Computed values

monoclinic ordered Sn0.5Ge0.5Te (C2/m, #12) (C2/m order) was studied in r²SCAN, where its energy of formation equals -0.11 eV/atom.
MgScLuO4 (I4mm) was studied in PBEsol, where its energy of formation equals -3.08 eV/atom.
Within MACE-MPA-0 (machine-learned potential), orthorhombic TaNbRu2Co2 (Imm2, #44) (remark: without LO-TO splitting) is found to have a top optical phonon of 310 cm-1.
trigonal ordered Mg0.5Zn0.5O (P3m1, #156) (+3.6% biaxial strain in the (0001) plane) was studied in PBE, where its energy relative to the unstrained cell equals 17.09 meV/atom and its mean in-plane stress, positive in tension equals 5.683 GPa.
Within AM05, Pb3SnHf2O9 (P4/mmm) is found to have a hole mass (harmonic mean over directions) of 1.691 m_e.
Within PBEsol, rhombohedral calcium nitride bromide (R-3m, #166) (+0.75% biaxial strain in the (0001) plane) is found to have a volume of 20.0 Å³/atom.
orthorhombic ordered Hf0.5Zr0.5O2 (Pmmn, #59) (+2% biaxial strain in the (001) plane, other dimensions held) was studied in GLLB-SC, where its computed band gap equals 6.94 eV.
triclinic RbVI2O8 (P-1, #2) was studied in PBE+U, where its energy of formation equals -1.48 eV/atom.
Within PBE, tetragonal TlInBi2 (P4/mmm, #123) is found to have a volume of 31.4 Å³/atom.
FeCo2Pd (P4mm) (+3.6% biaxial strain in the (110) plane, other dimensions held) was studied in PBEsol, where its density of states within about 0.2 eV of the Fermi level equals 0.937 states/eV per atom, its mean Fermi velocity equals 3.170 10⁵ m/s, its spin polarisation near the Fermi level equals -63.61 % and its largest spin moment on one atom equals 2.930 μB.
tetragonal Sr2HfTiO6 (P4/mcc, #124) was studied in rSCAN (remark: doubtful), where its mean electron mass equals 0.90 m_e.
triclinic silver orthovanadate (P-1, #2) was studied in PBEsol (remark: doubtful: it relaxed to a cell whose proportions differ from the given one's by over 8%), where its mean electron mass equals 1.23 m_e.
B2 CoAl (Pm-3m) (+1% biaxial strain in the (001) plane) was studied in PBEsol, where its volume equals 11.5 Å³/atom.
monoclinic Hf3Ta5Si8 (Pm, #6) was studied in WC, where its energy of formation equals -0.61 eV/atom.
A two-dimensional structure of Sn2VSe6 (+3% biaxial strain in its plane) was studied in LDA, where its computed band gap equals 0.00 eV.
Within PBEsol, B1 lithium chloride (+1.5% biaxial strain in the (110) plane) is found to have a density of 2.125 g/cm³, a mean distance to the nearest neighbour of 2.540 Å, a shortest distance from Cl to its first shell of neighbours of 2.540 Å, a longest distance from Cl to its first shell of neighbours of 2.568 Å and a strain normal to the (110) plane of -0.787 %. Experiment gives unstrained LiCl (rock salt, Fm-3m) a density of 2.068 g/cm³ (295 K, X-ray density).
Within HSE06@PBE, zinc-blende cadmium sulphide (F-43m, #216) is found to have a computed smallest direct gap of 2.026 eV. Experimentally, it has a band gap of 2.42 eV (sphalerite, 298 K).
Within PBE+D3(BJ), trigonal WMoS2Se2 (P3m1, #156) is found to have a lattice constant a of 3.214 Å, a lattice constant c of 12.40 Å, a density of 7.512 g/cm³, a mean distance to the nearest neighbour of 2.448 Å, a shortest distance from S to its first shell of neighbours of 2.404 Å and a longest distance from S to its first shell of neighbours of 2.412 Å.
GaBO3 (R-3c) (on the lattice of InBO3) was studied in PBE, where its mean distance to the nearest neighbour equals 1.569 Å and its mean distance from the Ga site to its 6 nearest neighbours equals 2.186 Å.
Within r2SCAN+D3(BJ), trigonal WSeTe (P-3m1, #164) (-1% biaxial strain in the (0001) plane) is found to have a volume of 22.6 Å³/atom.
Within PBE, TiGeSi (F222) (-1% uniaxial strain along [001]) is found to have a density of states within about 0.2 eV of the Fermi level of 0.362 states/eV per atom, an energy relative to the unstrained cell of 1.672 meV/atom and a uniaxial stress, positive in tension of -3.442 GPa.
Within PBE, Ti4CN3 (R-3m) (-4.5% biaxial strain in the (0001) plane) is found to have a strain normal to the (0001) plane of 2.839 %.
Within PET-OMAD-S (machine-learned potential), cubic PtAg2 (Fm-3m, #225) is found to have an elastic constant C11 of 115.3 GPa, an elastic constant C12 of 121.2 GPa and an elastic constant C44 of 1.50 GPa.
cubic TiAg (Pm-3m, #221) was studied in MS2, where its volume equals 17.3 Å³/atom. In the lab, TiAg (P4/mmm) shows a volume of 17.17 Å³/atom (diffraction).